Computed values

WC run on Cr2 Hf1 N4 Ti1 [No. 10], under +2.4% shear between [100] and [010] finished: calculated E_g = 0.00 eV
PBE run on Si2 Ta1 Zr1 [No. 166] finished: lowest optical phonon frequency at Γ (imaginary shown as negative) = 136.4 1/cm
rSCAN run on WMoO6 [P21] (remark: doubtful) finished: electron band mass = 0.54 m0
LDA (VWN) run on WMoS4 [P-3m1] finished: calculated E_g = 0.82 eV [measured: WMoS4 (alloy, P63/mmc): band gap = 1.4 eV (photoluminescence at ambient conditions)]